Simulation summary

* Sr₂CdB₂O₆ [#12]: SevenNet-0 (machine-learned potential) shear modulus (Hill average) 35.84 GPa, Young's modulus (Hill average) 94.19 GPa, highest zone-centre vibration of the computed cell 1219 cm⁻¹, Poisson's ratio (Hill average) 0.314, longitudinal speed of sound in a polycrystal 5.261 km/s, transverse speed of sound in a polycrystal 2.739 km/s
* LaGdCo6B4 [P6/mmm]: MACE-MPA-0 (machine-learned potential) shear modulus (Hill average) 100.1 GPa, Young's modulus (Hill average) 257.3 GPa, elastic constant C11 344.2 GPa, elastic constant C12 122.2 GPa, elastic constant C13 147.6 GPa, elastic constant C33 274.3 GPa
* CdLa₂PbO₆ [#146]: MACE-MPA-0 (machine-learned potential) shear modulus (Hill average) 33.07 GPa, Young's modulus (Hill average) 88.58 GPa, elastic constant C11 173.8 GPa, elastic constant C12 104.0 GPa, elastic constant C13 61.96 GPa, elastic constant C33 92.87 GPa
* K₂H₂Se [#15]: PBEsol+SOC shear modulus (Hill average) 7.20 GPa, Young's modulus (Hill average) 19.00 GPa, Poisson's ratio (Hill average) 0.319, longitudinal speed of sound in a polycrystal 3.368 km/s, transverse speed of sound in a polycrystal 1.735 km/s
* Zr₃Ti₃SiAs₂ [#189]: SevenNet-0 (machine-learned potential) shear modulus (Hill average) 28.96 GPa, Young's modulus (Hill average) 80.58 GPa, elastic constant C11 154.9 GPa, elastic constant C12 99.94 GPa, elastic constant C13 109.5 GPa, elastic constant C33 164.2 GPa
* RbTlI2 [R3m]: PET-MAD-S 1.6 (machine-learned potential) shear modulus (Hill average) 5.08 GPa, Young's modulus (Hill average) 13.36 GPa, elastic constant C11 15.62 GPa, elastic constant C12 8.95 GPa, elastic constant C13 10.05 GPa, elastic constant C33 21.49 GPa
* Sr₄PBiO [#107]: PET-MAD-S 1.6 (machine-learned potential) shear modulus (Hill average) 28.91 GPa, Young's modulus (Hill average) 70.22 GPa, elastic constant C11 85.66 GPa, elastic constant C12 24.34 GPa, elastic constant C13 18.55 GPa, elastic constant C33 76.11 GPa
* VMo₃ [#225]: PET-OMat-S (machine-learned potential) shear modulus (Hill average) 92.31 GPa, Young's modulus (Hill average) 245.1 GPa, elastic constant C11 407.4 GPa, elastic constant C12 151.3 GPa, elastic constant C44 73.99 GPa, Poisson's ratio (Hill average) 0.327
* TaNbAs4 [Cm]: MACE-MPA-0 (machine-learned potential) shear modulus (Hill average) 79.67 GPa, Young's modulus (Hill average) 201.7 GPa, Poisson's ratio (Hill average) 0.266, longitudinal speed of sound in a polycrystal 5.344 km/s, transverse speed of sound in a polycrystal 3.018 km/s, elastic Debye temperature 380.3 K
* Ag₃In₂GaO₆ [#12]: GGA-PBEsol shear modulus (Hill average) 37.12 GPa, Young's modulus (Hill average) 101.9 GPa, highest zone-centre vibration of the computed cell 618.5 cm⁻¹, energy of mixing from AgInO2 and AgGaO2 in the R-3m structure 11.91 meV/atom, Poisson's ratio (Hill average) 0.372, longitudinal speed of sound in a polycrystal 5.005 km/s
* AlB2-type titanium diboride [#191]: PET-OMAD-S (machine-learned potential) shear modulus (Hill average) 248.4 GPa, Young's modulus (Hill average) 555.1 GPa, elastic constant C11 635.3 GPa, elastic constant C12 61.73 GPa, elastic constant C13 90.30 GPa, elastic constant C33 443.8 GPa [experimental value: shear modulus 241 GPa (ceramic, ultrasonic velocity), Young's modulus 560 GPa (ceramic, >95% dense), C11 690 GPa (hexagonal, single crystal, 298 K), C12 48.98 GPa (single crystal, 300 K), C13 95.25 GPa (single crystal, 300 K), C33 440 GPa (hexagonal, single crystal, 298 K)]
* IrCo2Si3 [P4/mmm]: PET-OMAD-S (machine-learned potential) shear modulus (Hill average) 53.62 GPa, Young's modulus (Hill average) 149.8 GPa, elastic constant C11 314.6 GPa, elastic constant C12 194.4 GPa, elastic constant C13 228.6 GPa, elastic constant C33 255.6 GPa
* Ca₄PBiBr₂ [#10]: PET-OMAD-S (machine-learned potential) shear modulus (Hill average) 16.70 GPa, Young's modulus (Hill average) 42.31 GPa, Poisson's ratio (Hill average) 0.267, longitudinal speed of sound in a polycrystal 3.614 km/s, transverse speed of sound in a polycrystal 2.039 km/s, elastic Debye temperature 219.9 K
* Y₂TiAl₉ [#164]: PET-OMAD-S (machine-learned potential) shear modulus (Hill average) 55.41 GPa, Young's modulus (Hill average) 135.3 GPa, highest zone-centre vibration of the computed cell 328.1 cm⁻¹, energy of mixing from YAl3 and TiAl3 in the Pm-3m structure 23.31 meV/atom, Poisson's ratio (Hill average) 0.221, longitudinal speed of sound in a polycrystal 6.497 km/s
* Pb₂Sn₂HgTe₅ [#8]: GGA-PBEsol shear modulus (Hill average) 21.52 GPa, Young's modulus (Hill average) 54.09 GPa, Poisson's ratio (Hill average) 0.257, longitudinal speed of sound in a polycrystal 2.901 km/s, transverse speed of sound in a polycrystal 1.660 km/s, elastic Debye temperature 173.5 K
* Ba₂ScO₃Cl [#129]: MACE-MPA-0 (machine-learned potential) shear modulus (Hill average) 34.38 GPa, Young's modulus (Hill average) 87.21 GPa, elastic constant C11 115.3 GPa, elastic constant C12 57.62 GPa, elastic constant C13 36.51 GPa, elastic constant C33 85.66 GPa
* Al₅As₂Sb₃ [#166]: MACE-MPA-0 (machine-learned potential) shear modulus (Hill average) 28.65 GPa, Young's modulus (Hill average) 74.25 GPa, elastic constant C11 95.53 GPa, elastic constant C12 39.07 GPa, elastic constant C13 47.28 GPa, elastic constant C33 86.72 GPa
* HgCdSTe [P3m1]: GGA-PBEsol shear modulus (Hill average) 13.82 GPa, Young's modulus (Hill average) 37.84 GPa, elastic constant C11 67.56 GPa, elastic constant C12 40.55 GPa, elastic constant C13 34.21 GPa, elastic constant C33 80.22 GPa
* Mg₂AgAlTe₄ [#121]: PET-OMAD-S (machine-learned potential) shear modulus (Hill average) 14.54 GPa, Young's modulus (Hill average) 38.88 GPa, elastic constant C11 52.94 GPa, elastic constant C12 33.76 GPa, elastic constant C13 33.38 GPa, elastic constant C33 51.80 GPa
* RbLiTeBr₆ [#149]: PET-MAD-S 1.6 (machine-learned potential) shear modulus (Hill average) 5.22 GPa, Young's modulus (Hill average) 13.59 GPa, elastic constant C11 22.85 GPa, elastic constant C12 9.15 GPa, elastic constant C13 7.84 GPa, elastic constant C33 12.79 GPa
* TaPtRhZn [I-4m2]: SevenNet-l3i5 (machine-learned potential) shear modulus (Hill average) 48.37 GPa, Young's modulus (Hill average) 134.5 GPa, elastic constant C11 239.8 GPa, elastic constant C12 166.8 GPa, elastic constant C13 188.9 GPa, elastic constant C33 279.2 GPa
* Pd2Al3Sn [Pn-3m]: PET-OMAD-S (machine-learned potential) shear modulus (Hill average) 39.44 GPa, Young's modulus (Hill average) 105.1 GPa, highest zone-centre vibration of the computed cell 272.9 cm⁻¹, energy of mixing from PdAl2 and PdSn2 in the Fm-3m structure 8.885 meV/atom, Poisson's ratio (Hill average) 0.332, longitudinal speed of sound in a polycrystal 5.009 km/s
* InNiF₆ [#148]: PET-OMat-S (machine-learned potential) shear modulus (Hill average) 26.51 GPa, Young's modulus (Hill average) 63.13 GPa, elastic constant C11 64.06 GPa, elastic constant C12 -3.74 GPa, elastic constant C13 34.41 GPa, elastic constant C33 86.03 GPa
* CdZn₄S₄Te [#160]: Stillinger-Weber (force field) shear modulus (Hill average) 37.55 GPa, Young's modulus (Hill average) 99.75 GPa, elastic constant C11 170.2 GPa, elastic constant C12 80.15 GPa, elastic constant C13 62.10 GPa, elastic constant C33 133.0 GPa